{"formula": "Cs", "sg": "Im-3m", "experiment": "a = 6.067 Å (bcc)", "xc": "revPBE", "lattice parameter a [angstrom]": 6.373}
{"formula": "zircon-type DyVO4", "experiment": "band gap 3.65 eV (powder, diffuse reflectance)", "xc": "r2SCANh", "remark": "4f levels left out", "computed direct band gap [eV]": 4.26}
{"formula": "NaClO3", "sg": "P213", "experiment": "bulk modulus 26 GPa (single crystal, 298 K, from single-crystal elastic constants)", "xc": "PBEsol, Reuss's bound at 300 K, on the crystal relaxed again in that", "bulk modulus K [GPa]": 20}
{"formula": "ZnCr2O4", "sg": "Fd-3m", "xc": "HSE06", "remark": "in its own antiferromagnetic order", "net magnetization [μ_B/atom]": 0.00}
{"formula": "cubic CsCaCl3", "case": "lattice parameters and atomic positions from r2SCAN+rVV10", "xc": "CAM-B3LYP", "computed band gap [eV]": 9.79}
{"formula": "empressite (AgTe)", "case": "lattice parameters and atomic positions from r2SCAN+rVV10", "experiment": "band gap 0.73 eV (orthorhombic)", "xc": "G0W0@r2SCAN, plus r2SCAN's shift by spin-orbit coupling", "computed band gap [eV]": 0.72}
{"formula": "rocksalt UO", "xc": "HSE06", "net magnetization [μ_B/atom]": 1.07}
{"formula": "ilmenite-type CoTiO3", "experiment": "volume 10.31 Å³/atom (diffraction)", "xc": "rev-vdW-DF2", "mean atomic volume [A^3/atom]": 10.1}
{"formula": "Hf2SnC MAX phase", "sg": "P63/mmc", "xc": "OFR2", "formation enthalpy [eV/atom]": -0.82}
{"formula": "inverse spinel Fe3O4", "experiment": "C44 97.1 GPa (magnetite, single crystal, 298 K)", "xc": "PBEsol", "elastic stiffness c33 [GPa]": 249, "elastic stiffness c44 [GPa]": 61.4, "elastic stiffness c66 [GPa]": 61.4}
{"formula": "Cs2SnI6", "sg": "Fm-3m", "xc": "vdW-DF2", "remark": "the same as without the splitting, since it is a metal in vdW-DF2", "ω_max(Γ) with LO-TO splitting [cm^-1]": 126}
{"formula": "K2Mg(CO3)2", "sg": "R-3m", "experiment": "a = 5.155, c = 17.31 Å (298 K, synchrotron powder XRD)", "xc": "r2SCAN+D4", "lattice parameter a [angstrom]": 5.144, "unit-cell edge length c [angstrom]": 17.063}
{"formula": "spinel ZnSc2S4", "xc": "r2SCAN", "cohesion energy [eV/atom]": 4.88}
{"formula": "PbCuAsS3", "sg": "Pmn21", "experiment": "volume 22.49 Å³/atom (diffraction)", "xc": "PBEsol", "mean atomic volume [A^3/atom]": 21.9}
{"formula": "Magnéli phase V5O9", "sg": "P-1", "xc": "r2SCAN+rVV10", "cohesion energy [eV/atom]": 6.31}
{"formula": "CeOs4P12", "sg": "Im-3", "xc": "LDA", "Ce spin magnetic moment ms [μB]": 0.00}
{"formula": "Ta2AlC MAX phase", "sg": "P63/mmc", "xc": "LAK", "elastic stiffness c33 [GPa]": 349, "elastic stiffness c44 [GPa]": 162, "elastic stiffness c66 [GPa]": 109}
{"formula": "Mn3Ta2O8", "sg": "I41/a", "experiment": "volume 11.81 Å³/atom (100 K, diffraction)", "xc": "HSEsol", "mean atomic volume [A^3/atom]": 11.7}
{"formula": "MgAl2O4 spinel", "sg": "Fd-3m", "experiment": "formation enthalpy -2299 kJ/mol (298 K, NIST-JANAF thermochemical tables)", "xc": "vdW-DF2", "formation enthalpy [eV/atom]": -3.34}
{"formula": "alpha-Mg3Bi2", "experiment": "formation enthalpy -126.8 kJ/mol", "xc": "HSE06, corrected for spin-orbit coupling", "formation enthalpy [eV/atom]": -0.29}
{"formula": "gamma-Bi2WO6", "case": "structure from r2SCAN relaxation", "xc": "G0W0@HSE06", "computed direct band gap [eV]": 3.91}
{"formula": "CuMnO2", "sg": "C2/m", "xc": "r2SCANh", "remark": "in its own antiferromagnetic order", "net magnetization [μ_B/atom]": 0.00}
{"formula": "perovskite BaZrS3", "sg": "Pnma", "experiment": "a = 7.056, b = 9.962, c = 6.996 Å (distorted perovskite (GdFeO3 type), single crystal, 100 K, Pnma setting, single-crystal X-ray diffraction, on the paper's own axes)", "xc": "r2SCAN+rVV10", "lattice parameter a [angstrom]": 7.098, "unit-cell parameter b [angstrom]": 9.993, "unit-cell edge length c [angstrom]": 7.011}
{"formula": "AlV4S8", "sg": "F-43m", "experiment": "a = 9.656 Å (X-ray powder diffraction)", "xc": "PBE0", "lattice parameter a [angstrom]": 9.855}
{"formula": "Eu3Sb4S9", "sg": "Pnma", "xc": "PBE0", "computed band gap [eV]": 1.50}
{"formula": "orthorhombic CaGeO3 perovskite", "xc": "RPBE", "computed band gap [eV]": 1.85}
{"formula": "face-centered cubic Rh", "experiment": "longitudinal speed of sound 6.194 km/s (298 K), transverse speed of sound 3470 m/s, or 3.47 km/s, Debye temperature 512 K (compiled low-temperature limit)", "xc": "BEEF-vdW", "speed of sound for longitudinal waves [km/s]": 5.95, "shear-wave speed [km/s]": 3.43, "Debye temperature TD [K]": 465}
{"formula": "Ca4LaO(BO3)3", "sg": "Cm", "xc": "PBE+D3", "elastic stiffness c33 [GPa]": 153, "elastic stiffness c44 [GPa]": 31.2, "elastic stiffness c66 [GPa]": 45.4}
{"formula": "Heusler Cu2NiSn", "experiment": "Cu2NiSn (alloy, Fm-3m): formation enthalpy -56.39 kJ/mol (298 K, tin solution drop calorimetry)", "xc": "PET-OMATPES (a learned potential that was trained on r2SCAN), at its own relaxed structure and not DFT's", "formation enthalpy [eV/atom]": 0.08}
{"formula": "clausthalite (PbSe)", "experiment": "volume 28.67 Å³/atom (298 K, diffraction)", "xc": "r2SCAN", "mean atomic volume [A^3/atom]": 29.4}
{"formula": "NaCl-type NdN", "experiment": "a = 5.14 Å (NaCl type)", "xc": "r2SCAN+rVV10", "lattice parameter a [angstrom]": 5.140}
{"formula": "Yb2CdS4 thiospinel", "xc": "r2SCAN", "formation enthalpy [eV/atom]": -1.68}